{"formula": "Na2BiSbO4", "sg": "#5", "case": "F atom occupying an O lattice site (F_O) (3-fold site), 1 in every 16 substituted", "xc": "TM", "calculated largest energy gap near the Fermi level [eV]": 1.145, "calculated occupied-unoccupied gap [eV]": 0.000}
{"formula": "In2AlGa3P6", "sg": "#8", "xc": "DFT-r2SCAN", "V/N [Å3/atom]": 22.2}
{"formula": "ScSCl", "sg": "#59", "xc": "r2SCAN+D3(BJ)", "calculated min. direct gap [eV]": 2.389}
{"formula": "Ti4NiPt", "sg": "#123", "xc": "PET-OMat-S (machine-learned potential)", "V/N [Å3/atom]": 15.4}
{"formula": "orthorhombic silver indium selenide (010) surface", "case": "4.3-Å-thick slab", "xc": "TASK", "valence band maximum below the vacuum level [eV]": 5.70}
{"formula": "Li2ReBr6", "sg": "P-31m", "case": "sheet, 1 layer", "xc": "DFT-r2SCAN", "remark": "not the ground state", "maximum site-projected spin moment [Bohr magnetons]": 2.210}
{"formula": "NbNi2Al", "sg": "#194", "xc": "DFT-PBEsol", "compression modulus [GPa]": 197}
{"formula": "chalcopyrite cadmium tin phosphide", "sg": "#122", "experiment": "band gap 1.23 eV (77 K, direct, A transition, photoluminescence)", "xc": "DD-PBE0", "calculated largest energy gap near the Fermi level [eV]": 0.966, "calculated occupied-unoccupied gap [eV]": 0.966}
{"formula": "CsRbPtC2", "sg": "P3m1", "xc": "DFT-PBEsol", "effective mass of electrons [m0]": 0.32}
{"formula": "ScPdAuZn (110) surface", "sg": "#216", "case": "13.5-Å-thick slab", "xc": "r2SCAN+D3(BJ)", "surface energy γ [J/m2]": 1.58}
{"formula": "rock-salt CaTe", "sg": "Fm-3m", "experiment": "volume 31.93 Å³/atom (diffraction)", "xc": "DFT-HSE06", "V/N [Å3/atom]": 32.5}
{"formula": "HfPd5In4 (101) surface", "sg": "#123", "case": "9.7-Å-thick slab", "xc": "r2SCAN+D3(BJ)-ATM+SOC", "calculated band-gap energy [eV]": 0.00}